First-principles data

Zn2HfSiO6 [R3, No. 146] by GGA-PBE => calculated density 6.976 g cm⁻³, avg. NN distance r_NN 1.884 Å, lattice parameter a 5.113 Å, lattice parameter c 13.67 Å, mean distance d_avg of the 6 nearest atoms from the Si site 1.828 Å
InGaO3 [I4/mcm, No. 140], pressure: 7.5 GPa by PET-OMat-S (machine-learned potential) => mean atomic volume 10.8 Å³ per atom [experiment: InGaO3 (P63/mmc) at ambient pressure: volume = 11.42 Å³/atom (diffraction)]
Mg2PtPd [Fm-3m, No. 225] by rSCAN => D(E) averaged from about 0.2 eV below to about 0.2 eV above E_F 0.347 states/eV per atom, avg. Fermi velocity v_F 8.208 10⁵ m/s
MgCd3Se4 [Amm2], -1.5% uniaxial strain along [100] by r²SCAN => orientationally averaged effective hole mass (harmonic average) 0.316 m_0, E_strained − E_unstrained 0.917 meV/atom, uniaxial stress (+ tensile, − compressive) -0.691 GPa
CoAgAl2 [P4/mmm, No. 123] by GGA-PBEsol (remark: doubtful) => maximum local spin moment 0.534 μ_B
WSTe [P-6m2] by PBE+D3(BJ) => calculated density 9.253 g cm⁻³, avg. NN distance r_NN 2.572 Å, lattice parameter a 3.313 Å, lattice parameter c 12.97 Å, mean distance d_avg of the 6 nearest atoms from the W site 2.572 Å
TaNbO5 [Pmc21, No. 26], -1.2% equibiaxial strain in (010) by PET-MAD-S 1.6 (machine-learned potential) => E_strained − E_unstrained 1.350 meV/atom, mean in-plane stress σ_∥ (positive = tensile) -0.914 GPa
BiGaSe2Te [Cm, No. 8] by optB88-vdW => electron effective mass 0.32 m_0
VNbCO [R3m, No. 160] by PET-OMAD-S (machine-learned potential) => mean atomic volume 10.1 Å³ per atom
Cs4TiGeCl12 [R-3m, No. 166] by PET-OMat-S (machine-learned potential) => elastic stiffness coefficient c44 3.93 GPa, VRH Poisson's ratio 0.288, v_L (polycrystal) 2.198 km s⁻¹, polycrystalline shear wave velocity 1.199 km s⁻¹, Debye temperature derived from elastic moduli 124.2 K
Ga2Al2As3Bi [Pm], +3% biaxial strain in the (001) plane, other dimensions held by PET-OMat-S (machine-learned potential) => E_strained − E_unstrained 18.06 meV/atom, mean in-plane stress σ_∥ (positive = tensile) 3.425 GPa
Ru2Ni [C2/m] by GGA-PBEsol => D(E) averaged from about 0.2 eV below to about 0.2 eV above E_F 1.194 states/eV per atom
ordered YSc0.5In0.5N2 [R3m, No. 160], +0.5% equibiaxial strain in (11-20) by PET-OMat-S (machine-learned potential) => E_strained − E_unstrained 0.658 meV/atom, mean in-plane stress σ_∥ (positive = tensile) 1.611 GPa
MgCoF4 [Cmmm, No. 65] by GGA-PBEsol => mean atomic volume 11.3 Å³ per atom
zinc blende GaSb [F-43m, No. 216] by revPBE+D3(BJ) => mean atomic volume 28.4 Å³ per atom
Be2InN2Cl [P-6m2, No. 187] by GGA-PBEsol (remark: doubtful) => orientationally averaged effective hole mass (harmonic average) 0.855 m_0